Relaxed structures from a DFT study of C on O's site in Ga2O3 (R-3c)

They can include metastable forms and reference structures, such as a clean host or a free molecule. Learned potentials proposed many of the starting structures, and made any amorphous part.

A periodic cell (CGa32O47, charge +6), relaxed in r2SCAN with forces of up to 0.28 eV/Å left:
80
Lattice="-4.9855 -8.6352 0 -9.971 0 0 -4.9855 -2.8784 -8.9624" pbc="T T T"
Ga -14.984 -8.577 -8.682
Ga -12.448 -4.353 -8.742
Ga -7.537 -4.297 -8.66
Ga -9.994 -8.637 -8.607
O -11.686 -2.751 -7.99
O -14.066 -10.083 -7.944
O -16.765 -8.661 -7.886
O -11.482 -5.758 -7.896
O -9.24 -4.463 -7.863
O -9.055 -10.124 -7.771
O -11.723 -8.776 -7.772
O -9.213 -7.094 -7.793
O -14.245 -7.042 -7.819
O -6.466 -5.631 -7.809
O -14.133 -4.468 -7.83
O -6.83 -2.689 -7.834
Ga -5.09 -2.989 -7.346
Ga -12.5 -7.151 -7.062
Ga -7.446 -7.04 -7.117
Ga -10.002 -2.917 -7.052
Ga -17.285 -10.069 -6.783
Ga -12.728 -10 -6.586
Ga -10.004 -5.715 -6.503
Ga -14.963 -5.749 -6.404
O -15.762 -10.187 -5.686
O -11.036 -7.082 -5.656
O -8.503 -2.843 -5.665
O -13.259 -8.49 -5.598
O -16.046 -7.212 -5.604
O -8.283 -5.996 -5.581
O -13.262 -5.848 -5.578
O -10.761 -4.166 -5.635
O -5.726 -3.996 -5.649
O -13.324 -2.647 -5.477
O -8.587 -9.087 -5.368
Ga -7.625 -4.311 -4.861
Ga -15.021 -8.664 -4.803
C -3.718 -1.62 -4.816
Ga -12.355 -4.435 -4.667
Ga -10.078 -8.109 -4.578
Ga -12.608 -7.188 -4.185
Ga -10 -2.86 -4.202
Ga -7.339 -7.059 -4.063
Ga -5.233 -3.432 -3.899
O -4.284 -1.696 -3.665
O -6.587 -8.669 -3.397
O -11.433 -8.621 -3.403
O -14.287 -7.351 -3.361
O -6.625 -5.477 -3.402
O -9.011 -4.32 -3.415
O -6.881 -2.955 -3.427
O -9.267 -1.295 -3.395
O -9.096 -7.312 -3.27
O -11.698 -5.698 -3.331
O -3.917 -4.472 -3.32
O -11.714 -3.021 -3.347
Ga -7.526 -1.405 -2.575
Ga -9.965 -5.689 -2.515
Ga -4.975 -5.838 -2.409
Ga -2.355 -1.483 -2.394
Ga -14.958 -8.649 -1.977
Ga -12.456 -4.339 -1.875
Ga -7.512 -4.285 -1.935
Ga -10.023 -8.564 -1.758
O -13.217 -8.775 -1.183
O -8.257 -8.803 -1.169
O -5.941 -1.467 -1.229
O -5.759 -7.098 -1.098
O -10.747 -6.989 -1.137
O -13.481 -5.761 -1.068
O -8.465 -5.727 -1.137
O -10.726 -4.417 -1.106
O -5.75 -4.447 -1.143
O -3.251 -2.75 -1.13
O -8.248 -2.722 -1.147
O -10.933 -1.391 -1.05
Ga -12.488 -7.211 -0.46
Ga -7.51 -7.174 -0.372
Ga -9.949 -2.866 -0.298
Ga -4.999 -2.901 -0.321

A periodic cell (CGa32O47, charge +5, atomic moments summing to 0.6 μB), relaxed in r2SCAN with forces of up to 0.20 eV/Å left:
80
Lattice="-4.9855 -8.6352 0 -9.971 0 0 -4.9855 -2.8784 -8.9624" pbc="T T T"
Ga -14.96 -8.577 -8.705
Ga -12.45 -4.333 -8.717
Ga -7.528 -4.288 -8.651
Ga -9.992 -8.632 -8.622
O -11.65 -2.742 -7.988
O -14.015 -10.051 -7.905
O -16.742 -8.65 -7.912
O -11.477 -5.74 -7.892
O -9.228 -4.461 -7.852
O -9.026 -10.102 -7.771
O -11.729 -8.742 -7.808
O -9.215 -7.094 -7.788
O -14.236 -7.032 -7.827
O -6.463 -5.635 -7.811
O -14.139 -4.443 -7.812
O -6.806 -2.689 -7.833
Ga -5.072 -2.949 -7.282
Ga -7.445 -7.044 -7.12
Ga -12.497 -7.135 -7.049
Ga -9.949 -2.893 -7.049
Ga -17.243 -10.053 -6.799
Ga -12.614 -9.986 -6.509
Ga -10.002 -5.724 -6.475
Ga -14.975 -5.751 -6.4
O -15.727 -10.187 -5.685
O -13.273 -8.457 -5.593
O -16.066 -7.217 -5.606
O -11.075 -7.046 -5.624
O -8.279 -5.981 -5.598
O -13.282 -5.824 -5.572
O -10.756 -4.159 -5.629
O -5.732 -4.015 -5.635
O -8.477 -2.845 -5.648
O -13.306 -2.678 -5.489
O -8.336 -9.109 -5.342
Ga -15.026 -8.647 -4.793
Ga -10.313 -8.454 -4.764
Ga -7.61 -4.327 -4.845
C -3.568 -1.618 -4.806
Ga -12.365 -4.416 -4.671
Ga -12.62 -7.157 -4.171
Ga -9.996 -2.861 -4.207
Ga -7.459 -7.117 -4.083
Ga -5.215 -3.348 -3.932
O -4.187 -1.677 -3.668
O -6.579 -8.652 -3.363
O -9.253 -7.434 -3.418
O -14.3 -7.336 -3.352
O -6.694 -5.537 -3.399
O -9.024 -4.336 -3.419
O -6.873 -2.971 -3.398
O -9.282 -1.296 -3.379
O -11.545 -8.598 -3.328
O -11.728 -5.665 -3.318
O -3.951 -4.447 -3.32
O -11.713 -3.01 -3.346
Ga -9.972 -5.753 -2.576
Ga -7.555 -1.414 -2.543
Ga -5.02 -5.818 -2.433
Ga -2.352 -1.474 -2.375
Ga -14.973 -8.626 -1.964
Ga -12.45 -4.34 -1.877
Ga -7.525 -4.299 -1.94
Ga -10.022 -8.552 -1.841
O -8.266 -8.79 -1.169
O -8.477 -5.764 -1.181
O -5.931 -1.454 -1.236
O -13.243 -8.775 -1.141
O -5.764 -7.083 -1.084
O -10.742 -6.992 -1.143
O -13.488 -5.758 -1.084
O -10.714 -4.415 -1.117
O -5.761 -4.438 -1.144
O -3.247 -2.753 -1.119
O -8.245 -2.727 -1.132
O -10.933 -1.389 -1.04
Ga -12.487 -7.202 -0.468
Ga -7.513 -7.174 -0.337
Ga -9.952 -2.866 -0.292
Ga -5.005 -2.883 -0.32

A periodic cell (CGa32O47, charge +6), relaxed in r2SCAN with forces of up to 0.42 eV/Å left:
80
Lattice="-4.9855 -8.6352 0 -9.971 0 0 -4.9855 -2.8784 -8.9624" pbc="T T T"
Ga -14.978 -8.663 -8.713
Ga -9.977 -8.612 -8.738
Ga -12.559 -4.35 -8.677
Ga -7.507 -4.322 -8.672
O -14.019 -10.141 -7.937
O -8.948 -10.03 -7.907
O -11.687 -8.822 -7.866
O -16.715 -8.709 -7.916
O -14.163 -7.105 -7.937
O -11.525 -5.716 -7.861
O -11.753 -2.775 -7.909
O -9.26 -7.069 -7.837
O -6.515 -5.738 -7.836
O -14.269 -4.485 -7.795
O -9.218 -4.449 -7.848
O -6.774 -2.768 -7.823
Ga -4.987 -2.826 -7.51
Ga -12.429 -7.237 -7.078
Ga -7.52 -7.163 -7.042
Ga -10.04 -2.908 -7.049
Ga -12.639 -10.097 -6.563
Ga -17.343 -9.945 -6.604
Ga -14.898 -5.985 -6.585
Ga -9.986 -5.708 -6.368
O -15.736 -10.223 -5.666
O -13.214 -8.547 -5.656
O -11.017 -7.139 -5.654
O -13.571 -2.916 -5.651
O -10.436 -10.368 -5.635
O -8.283 -8.536 -5.63
O -15.956 -7.22 -5.639
O -13.281 -5.901 -5.632
O -8.246 -5.884 -5.589
O -10.797 -4.175 -5.613
O -8.447 -2.914 -5.628
C -4.406 -2.151 -5.003
Ga -14.965 -8.68 -4.814
Ga -10.002 -8.398 -4.8
Ga -12.498 -4.419 -4.723
Ga -7.652 -4.331 -4.645
Ga -12.509 -7.246 -4.224
Ga -7.452 -7.222 -4.21
Ga -10.055 -2.898 -4.223
O -4.17 -1.687 -3.814
O -11.423 -8.692 -3.447
O -6.516 -8.678 -3.4
O -14.207 -7.425 -3.403
O -9.205 -7.4 -3.358
O -11.746 -5.692 -3.382
O -6.74 -5.628 -3.41
O -4.077 -4.435 -3.415
O -11.766 -3.065 -3.39
O -6.768 -3.048 -3.429
O -9.272 -1.355 -3.401
O -9.063 -4.32 -3.343
Ga -5.009 -5.907 -2.612
Ga -10.012 -5.782 -2.571
Ga -5.068 -3.066 -2.631
Ga -7.541 -1.453 -2.639
Ga -2.366 -1.485 -2.52
Ga -14.952 -8.68 -2.004
Ga -12.47 -4.415 -1.957
Ga -10.014 -8.561 -1.898
Ga -7.579 -4.348 -1.905
O -5.79 -1.6 -1.42
O -3.428 -2.822 -1.322
O -8.252 -8.854 -1.212
O -13.205 -8.83 -1.153
O -10.773 -7.06 -1.153
O -13.514 -5.796 -1.166
O -8.503 -5.808 -1.168
O -10.758 -4.481 -1.153
O -5.764 -4.348 -1.216
O -5.754 -7.111 -1.144
O -8.247 -2.729 -1.134
O -10.981 -1.455 -1.094
Ga -12.497 -7.21 -0.395
Ga -7.51 -7.224 -0.4
Ga -10.004 -2.935 -0.388
Ga -5.014 -2.866 -0.079

A periodic cell (CGa32O47, charge +4), relaxed in r2SCAN with forces of up to 0.13 eV/Å left:
80
Lattice="-4.9855 -8.6352 0 -9.971 0 0 -4.9855 -2.8784 -8.9624" pbc="T T T"
Ga -14.913 -8.63 -8.628
Ga -9.904 -8.568 -8.627
Ga -12.388 -4.384 -8.632
Ga -7.52 -4.311 -8.626
Ga -4.947 -2.878 -8.454
O -14.136 -4.454 -7.856
O -6.711 -2.752 -7.859
O -13.949 -10.086 -7.823
O -8.948 -10.049 -7.846
O -11.632 -8.782 -7.829
O -16.668 -8.737 -7.843
O -14.154 -7.054 -7.823
O -9.164 -7.053 -7.755
O -11.444 -5.778 -7.755
O -6.464 -5.701 -7.838
O -9.202 -4.438 -7.755
O -11.725 -2.771 -7.81
Ga -12.427 -7.239 -6.983
Ga -7.406 -7.152 -6.986
Ga -9.977 -2.861 -6.977
Ga -12.424 -10.137 -6.46
Ga -17.447 -10.015 -6.512
Ga -14.875 -5.697 -6.462
Ga -9.94 -5.763 -6.25
O -15.749 -10.214 -5.614
O -13.145 -8.542 -5.612
O -8.211 -8.542 -5.58
O -15.889 -7.126 -5.615
O -13.193 -5.848 -5.573
O -5.614 -3.979 -5.604
O -8.428 -2.878 -5.574
C -4.884 -2.877 -5.577
O -10.599 -10.408 -5.544
O -10.903 -7.261 -5.535
O -8.159 -5.848 -5.54
O -10.763 -4.177 -5.537
Ga -14.926 -8.627 -4.908
Ga -9.89 -8.688 -4.686
Ga -7.442 -4.254 -4.686
Ga -12.454 -4.376 -4.636
Ga -12.389 -7.235 -4.166
Ga -7.438 -7.147 -4.169
Ga -9.973 -2.891 -4.171
O -6.456 -8.608 -3.399
O -14.147 -7.329 -3.397
O -9.199 -1.31 -3.399
O -11.449 -8.686 -3.315
O -9.165 -7.331 -3.327
O -11.683 -5.649 -3.306
O -6.647 -5.603 -3.321
O -8.962 -4.302 -3.325
O -3.96 -4.339 -3.308
O -11.719 -2.979 -3.337
O -6.708 -3 -3.287
O -4.164 -1.295 -3.294
Ga -4.943 -2.875 -2.71
Ga -9.928 -5.76 -2.524
Ga -4.919 -5.819 -2.522
Ga -7.518 -1.441 -2.524
Ga -2.414 -1.366 -2.52
Ga -14.918 -8.629 -2.169
Ga -9.921 -8.592 -1.895
Ga -12.397 -4.349 -1.877
Ga -7.485 -4.328 -1.895
O -5.665 -4.345 -1.167
O -3.331 -2.772 -1.17
O -5.859 -1.521 -1.156
O -8.185 -8.786 -1.093
O -10.685 -7.065 -1.089
O -13.438 -5.756 -1.094
O -8.429 -5.757 -1.093
O -10.683 -4.45 -1.1
O -8.187 -2.727 -1.095
O -13.299 -8.74 -1.023
O -5.665 -7.178 -1.019
O -10.843 -1.354 -1.034
Ga -12.397 -7.162 -0.31
Ga -7.486 -7.184 -0.286
Ga -9.922 -2.918 -0.291
Ga -4.95 -2.879 -0.027

A periodic cell (CGa32O47, charge +5, atomic moments summing to 0.7 μB), relaxed in r2SCAN with forces of up to 0.38 eV/Å left:
80
Lattice="-4.9855 -8.6352 0 -9.971 0 0 -4.9855 -2.8784 -8.9624" pbc="T T T"
Ga -14.903 -8.621 -8.642
Ga -9.893 -8.581 -8.61
Ga -12.391 -4.374 -8.615
Ga -7.508 -4.305 -8.634
Ga -4.947 -2.87 -8.468
O -16.661 -8.699 -7.868
O -6.712 -2.745 -7.852
O -13.965 -10.095 -7.844
O -8.938 -10.061 -7.804
O -11.637 -8.779 -7.836
O -14.134 -7.051 -7.839
O -9.164 -7.054 -7.754
O -11.435 -5.769 -7.752
O -6.449 -5.695 -7.844
O -14.132 -4.429 -7.814
O -9.186 -4.445 -7.757
O -11.712 -2.757 -7.808
Ga -12.408 -7.233 -6.987
Ga -7.407 -7.117 -6.989
Ga -9.976 -2.885 -6.981
Ga -17.359 -9.93 -6.562
Ga -12.515 -10.107 -6.512
Ga -14.849 -5.756 -6.501
Ga -9.938 -5.771 -6.26
O -10.679 -10.374 -5.553
O -15.727 -10.207 -5.619
O -13.157 -8.532 -5.617
O -8.201 -8.541 -5.58
O -15.887 -7.127 -5.62
O -13.187 -5.851 -5.573
O -5.695 -4.012 -5.599
O -8.426 -2.877 -5.573
C -5.163 -2.876 -5.575
O -10.902 -7.261 -5.53
O -8.168 -5.859 -5.535
O -10.743 -4.184 -5.53
Ga -14.925 -8.618 -4.89
Ga -9.861 -8.629 -4.653
Ga -12.373 -4.461 -4.586
Ga -7.529 -4.283 -4.637
Ga -12.395 -7.272 -4.163
Ga -7.419 -7.154 -4.166
Ga -9.976 -2.868 -4.167
O -6.449 -8.616 -3.4
O -14.149 -7.328 -3.394
O -9.188 -1.304 -3.394
O -11.435 -8.694 -3.311
O -9.146 -7.332 -3.314
O -11.679 -5.688 -3.281
O -6.653 -5.607 -3.313
O -8.979 -4.292 -3.306
O -3.953 -4.326 -3.347
O -11.71 -2.993 -3.338
O -6.707 -3.007 -3.296
O -4.161 -1.32 -3.339
Ga -4.942 -2.88 -2.682
Ga -9.919 -5.767 -2.51
Ga -4.909 -5.803 -2.536
Ga -7.509 -1.45 -2.521
Ga -2.42 -1.376 -2.538
Ga -14.914 -8.629 -2.166
Ga -9.918 -8.599 -1.884
Ga -12.394 -4.345 -1.855
Ga -7.473 -4.323 -1.877
O -5.65 -4.338 -1.178
O -3.329 -2.772 -1.179
O -5.846 -1.527 -1.163
O -8.176 -8.795 -1.108
O -10.676 -7.065 -1.088
O -13.443 -5.756 -1.092
O -8.423 -5.756 -1.094
O -10.675 -4.449 -1.102
O -8.176 -2.717 -1.083
O -13.293 -8.742 -1.014
O -5.65 -7.183 -1.004
O -10.833 -1.349 -1.028
Ga -12.393 -7.168 -0.333
Ga -7.475 -7.189 -0.313
Ga -9.917 -2.911 -0.311
Ga -4.946 -2.879 -0.023

A periodic cell (CGa32O47, charge +5, atomic moments summing to 0.6 μB), relaxed in r2SCAN with forces of up to 0.40 eV/Å left:
80
Lattice="-4.9855 -8.6352 0 -9.971 0 0 -4.9855 -2.8784 -8.9624" pbc="T T T"
Ga -14.987 -8.624 -8.706
Ga -9.996 -8.63 -8.718
Ga -12.554 -4.353 -8.702
Ga -7.521 -4.312 -8.69
O -14.045 -10.126 -7.948
O -8.973 -10.058 -7.9
O -11.719 -8.792 -7.855
O -16.736 -8.719 -7.926
O -14.243 -7.061 -7.869
O -6.562 -5.75 -7.901
O -11.537 -5.716 -7.857
O -11.757 -2.778 -7.916
O -6.797 -2.739 -7.853
O -9.272 -7.086 -7.837
O -14.263 -4.466 -7.838
O -9.226 -4.453 -7.85
Ga -5.023 -2.85 -7.442
Ga -12.507 -7.193 -7.068
Ga -10.045 -2.91 -7.052
Ga -7.52 -7.165 -7.046
Ga -12.669 -10.076 -6.581
Ga -17.353 -9.955 -6.607
Ga -15.015 -5.798 -6.442
Ga -9.987 -5.72 -6.358
O -15.741 -10.234 -5.674
O -11.033 -7.146 -5.654
O -10.422 -10.38 -5.609
O -8.299 -8.565 -5.627
O -13.229 -8.543 -5.646
O -15.984 -7.25 -5.639
O -13.282 -5.89 -5.619
O -8.255 -5.929 -5.603
O -10.79 -4.182 -5.62
O -13.54 -2.907 -5.631
O -8.442 -2.905 -5.645
C -4.385 -2.153 -4.982
Ga -14.98 -8.688 -4.823
Ga -10.007 -8.396 -4.805
Ga -7.426 -4.341 -4.805
Ga -12.476 -4.419 -4.712
Ga -12.512 -7.246 -4.225
Ga -7.454 -7.224 -4.214
Ga -9.982 -2.936 -4.23
O -4.153 -1.696 -3.789
O -11.419 -8.699 -3.448
O -6.516 -8.684 -3.397
O -14.207 -7.429 -3.398
O -9.203 -7.408 -3.359
O -11.731 -5.701 -3.379
O -6.722 -5.658 -3.382
O -8.991 -4.364 -3.416
O -4.049 -4.438 -3.388
O -11.724 -3.075 -3.392
O -6.744 -3.043 -3.414
O -9.264 -1.36 -3.41
Ga -5 -5.911 -2.597
Ga -9.984 -5.766 -2.586
Ga -5.055 -3.068 -2.611
Ga -7.54 -1.461 -2.64
Ga -2.348 -1.501 -2.527
Ga -14.951 -8.685 -1.999
Ga -12.459 -4.422 -1.953
Ga -7.581 -4.349 -1.98
Ga -10.018 -8.554 -1.895
O -5.791 -1.59 -1.393
O -3.428 -2.824 -1.326
O -8.253 -8.85 -1.219
O -13.194 -8.828 -1.174
O -10.773 -7.052 -1.157
O -13.512 -5.8 -1.154
O -8.502 -5.788 -1.163
O -10.74 -4.473 -1.167
O -5.767 -4.348 -1.216
O -5.754 -7.111 -1.134
O -8.254 -2.744 -1.145
O -10.976 -1.455 -1.102
Ga -12.495 -7.215 -0.39
Ga -7.518 -7.211 -0.405
Ga -10.002 -2.932 -0.334
Ga -5.024 -2.883 -0.069

A periodic cell (CGa76O113, charge +6), relaxed in r2SCAN with forces of up to 0.20 eV/Å left:
190
Lattice="7.4783 10.0743 4.4812 12.4638 -1.4392 -4.4812 -4.9855 11.5135 -4.4812" pbc="T T T"
O 8.516 11.61 -7.88
O 8.259 8.495 -7.779
O 5.721 10.16 -7.766
Ga 7.52 10.139 -7.542
Ga 7.579 6.992 -6.567
Ga 10.119 11.675 -6.582
Ga 4.834 11.515 -6.529
O 9.21 4.463 -5.636
O 6.519 5.772 -5.601
O 11.47 5.774 -5.616
O 4.254 7.104 -5.594
O 9.187 7.097 -5.602
O 1.756 8.773 -5.597
O 11.669 8.78 -5.603
O 4.064 10.07 -5.589
O 8.909 10.061 -5.615
O 7.055 11.233 -5.613
O 1.762 11.378 -5.619
O 11.698 11.4 -5.605
O 4.262 13.055 -5.588
O 9.185 13.05 -5.597
O 11.474 14.38 -5.611
O 6.467 14.471 -5.65
O 9.204 15.685 -5.595
C 8.093 10.825 -4.983
Ga 7.488 4.3 -4.772
Ga 12.465 4.339 -4.807
Ga 0.002 8.636 -4.79
Ga 2.493 12.954 -4.776
Ga 12.484 12.953 -4.776
Ga 7.478 13.244 -4.778
Ga 9.967 17.273 -4.791
Ga 10.001 8.556 -4.694
Ga 4.805 8.634 -4.617
Ga 12.458 1.517 -4.223
Ga 9.979 5.713 -4.211
Ga 4.982 5.755 -4.184
Ga -2.442 10.074 -4.197
Ga 2.429 10.107 -4.186
Ga 12.468 10.066 -4.197
Ga 4.959 14.412 -4.188
Ga 10.038 14.413 -4.191
Ga 12.436 18.677 -4.195
O 8.32 11.275 -3.785
O 8.434 -0.037 -3.4
O 8.236 2.974 -3.363
O 13.227 3.034 -3.372
O 5.983 4.332 -3.368
O 10.957 4.297 -3.396
O 8.261 5.563 -3.376
O 13.216 5.64 -3.376
O 3.246 5.655 -3.376
O 0.742 7.34 -3.37
O 5.745 7.362 -3.398
O 8.404 8.529 -3.395
O -1.511 8.64 -3.367
O 13.432 8.637 -3.365
O 10.716 9.911 -3.374
O 0.722 9.958 -3.365
O 5.718 9.951 -3.408
O 3.234 11.646 -3.37
O 13.189 11.647 -3.355
O -1.755 11.682 -3.351
O 6.061 12.934 -3.426
O 10.949 12.946 -3.364
O 0.976 12.961 -3.37
O 3.257 14.24 -3.354
O 13.231 14.27 -3.363
O -1.723 14.35 -3.422
O 5.762 15.944 -3.37
O 15.776 15.931 -3.432
O 10.753 15.977 -3.363
O 8.473 17.274 -3.373
O 10.725 18.577 -3.363
O 10.752 1.257 -3.31
O 10.714 7.29 -3.347
O 3.415 8.678 -3.297
O 8.282 14.219 -3.33
O 13.493 17.306 -3.297
Ga 9.965 2.883 -2.559
Ga 14.957 2.959 -2.561
Ga 7.474 7.06 -2.573
Ga -2.422 7.163 -2.57
Ga 7.419 9.909 -2.608
Ga 4.95 11.547 -2.585
Ga 9.922 20.114 -2.556
Ga 5.005 2.896 -2.545
Ga 2.448 7.184 -2.527
Ga 12.481 7.204 -2.536
Ga 0.004 11.525 -2.539
Ga 10.146 11.484 -2.481
Ga 14.924 11.525 -2.529
Ga 2.5 15.819 -2.542
Ga 12.473 15.836 -2.533
Ga 7.485 15.883 -2.536
Ga 2.511 4.345 -1.958
Ga 12.467 4.377 -1.999
Ga -0.005 8.661 -1.951
Ga 17.435 12.958 -1.964
Ga 0.003 17.265 -1.96
Ga 9.984 17.271 -1.958
Ga 4.999 0.01 -1.949
Ga 7.484 4.289 -1.939
Ga 10.002 8.537 -1.916
Ga 4.895 8.637 -1.863
Ga 14.943 8.637 -1.939
Ga 2.491 12.947 -1.947
Ga 12.491 12.983 -1.943
Ga 7.475 13.08 -1.863
Ga 4.99 17.264 -1.945
O 6.726 11.385 -1.409
O 9.054 10.138 -1.333
O 1.507 2.903 -1.161
O 6.725 8.657 -1.211
O 9.225 12.764 -1.185
O 4.243 1.58 -1.147
O 6.507 2.874 -1.122
O -0.765 4.185 -1.139
O 4.247 4.2 -1.14
O 9.208 4.173 -1.118
O 1.733 5.894 -1.13
O 6.721 5.915 -1.141
O 11.7 5.902 -1.132
O 16.713 5.884 -1.115
O 3.993 7.188 -1.116
O 8.956 7.174 -1.103
O 13.975 7.196 -1.124
O 1.726 8.512 -1.12
O 11.708 8.508 -1.118
O 16.705 8.5 -1.122
O 14.196 10.209 -1.114
O 4.248 10.253 -1.094
O 1.501 11.518 -1.124
O 11.482 11.512 -1.089
O 16.47 11.527 -1.133
O 4.298 12.796 -1.149
O 14.202 12.824 -1.122
O 1.746 14.511 -1.125
O 11.717 14.542 -1.129
O 6.703 14.564 -1.121
O 4.004 15.824 -1.133
O 8.993 15.828 -1.149
O 1.724 17.13 -1.126
O 6.726 17.148 -1.126
O 4.238 18.857 -1.121
O 6.497 20.169 -1.124
Ga 2.521 1.482 -0.389
Ga 17.418 10.094 -0.361
Ga 2.5 18.673 -0.377
Ga 9.98 5.736 -0.29
Ga 4.985 5.76 -0.299
Ga 2.462 10.074 -0.29
Ga 12.474 10.058 -0.281
Ga 4.975 14.4 -0.297
Ga 9.981 14.413 -0.31
Ga 7.485 10.103 -0.054
Ga 5.023 2.905 0.274
Ga 2.488 7.22 0.295
Ga 7.513 7.155 0.312
Ga 12.454 7.183 0.289
Ga 14.931 11.509 0.288
Ga 2.498 15.794 0.27
Ga 7.494 15.847 0.293
Ga 4.877 11.519 0.351
Ga 10.019 11.578 0.352
O 5.757 4.474 1.109
O 8.475 5.735 1.13
O 3.494 5.801 1.121
O 5.771 7.115 1.091
O 10.721 7.056 1.117
O 3.252 8.786 1.113
O 13.186 8.762 1.122
O 5.954 10.127 1.142
O 10.902 10.074 1.088
O 3.192 11.392 1.137
O 8.273 11.404 1.129
O 13.203 11.379 1.121
O 5.774 13.034 1.066
O 10.748 13.131 1.103
O 3.484 14.364 1.103
O 8.471 14.387 1.072
O 5.761 15.665 1.111
O 8.222 8.76 1.15
Ga 4.971 8.634 1.946
Ga 9.991 8.622 1.948
Ga 7.484 12.986 1.936
Ga 7.481 10.073 2.601
O 6.51 8.651 3.415
O 9.199 9.955 3.407
O 6.73 11.628 3.409
